Computed values

| crystal | symmetry | system | method | result | experiment |
|---|---|---|---|---|---|
| tetragonal AuGa5Te8 | P-42m | Li_{i}^{0}, 28-atom host supercell | HSE06 hybrid DFT | theoretical largest Eg near the Fermi energy 0.813 eV; theoretical HOMO-LUMO energy gap ΔEHL 0.000 eV | - |
| ZnN6 | P1 | B substituting for Zn, 1 in 4 | r2SCAN meta-GGA | theoretical largest Eg near the Fermi energy 1.610 eV; theoretical HOMO-LUMO energy gap ΔEHL 1.610 eV | - |
| Ga2Al10SiAs5Sb6 | Cm | close pair | MS1 | theoretical largest Eg near the Fermi energy 0.718 eV; theoretical HOMO-LUMO energy gap ΔEHL 0.000 eV | - |
| orthorhombic K2AgBi | Cmcm | Sb_{Bi}, 1 out of 8 | HSE06 hybrid DFT | theoretical largest Eg near the Fermi energy 1.402 eV; theoretical HOMO-LUMO energy gap ΔEHL 1.402 eV | - |
| triclinic In3AlAs2Sb2 | P1 | Vac_{Sb}^{0} (next to 1 Al and 3 In), 32-atom host supercell | HSE06 hybrid DFT | theoretical largest Eg near the Fermi energy 0.239 eV; theoretical HOMO-LUMO energy gap ΔEHL 0.239 eV; net spin magnetisation per cell 0.999 μB; maximum local spin moment 0.207 μB | - |
| orthorhombic Ag2CdGeS4 | Pmn2_1 | Bi_{Ge}, 1 out of 4 | DFT-LDA | theoretical largest Eg near the Fermi energy 0.592 eV; theoretical HOMO-LUMO energy gap ΔEHL 0.000 eV | undoped Ag2CdGeS4 (Pna21): band gap = 2.32 eV (UV/vis/NIR diffuse reflectance) |
| triclinic NaAuI4O12 | P1 | W_{I} (site 2 of 4), 1 out of 8 | HISS | theoretical largest Eg near the Fermi energy 2.550 eV; theoretical HOMO-LUMO energy gap ΔEHL 2.550 eV; net spin magnetisation per cell 1 μB; maximum local spin moment 0.604 μB | undoped NaAuI4O12 (P1): band gap = 2.6 eV |
| AlB2N3 | - | O_{N} in a sheet, 16.7% O-doped | r2SCAN meta-GGA | theoretical largest Eg near the Fermi energy 1.917 eV; theoretical HOMO-LUMO energy gap ΔEHL 1.446 eV | - |